{"compound": "K3NbO8", "space_group": "I-42m", "method": "DFT (LDA)", "calculated largest eigenvalue gap in the neighborhood of the Fermi level [eV]": 2.637, "calculated E_gap (HOMO-LUMO) [eV]": 2.637}
{"compound": "SiO2", "space_group": "Pna21", "system": "neutral missing oxygen atom (site 2 of 2), calculated in a cell of 24 atoms", "method": "HSE06@PBE", "calculated largest eigenvalue gap in the neighborhood of the Fermi level [eV]": 6.933, "calculated E_gap (HOMO-LUMO) [eV]": 6.933, "lab value": "undoped SiO2 (phase not stated): band gap = 9.0 eV (300 K)"}
{"compound": "GaAl2N3", "space_group": "Cm", "method": "DFT-HSE06", "calculated largest eigenvalue gap in the neighborhood of the Fermi level [eV]": 4.477, "calculated E_gap (HOMO-LUMO) [eV]": 4.477, "lab value": "GaAl2N3 (alloy, P63mc): band gap = 4.87 eV (film, optical transmittance and reflectance)"}
{"compound": "MgO", "space_group": "P42/mnm", "system": "gallium-on-magnesium substitution, 1 of 16 replaced", "method": "DFT-r2SCAN", "calculated largest eigenvalue gap in the neighborhood of the Fermi level [eV]": 3.879, "calculated E_gap (HOMO-LUMO) [eV]": 0.000, "lab value": "undoped MgO (phase not stated): band gap = 7.8 eV (bulk value, approximate)"}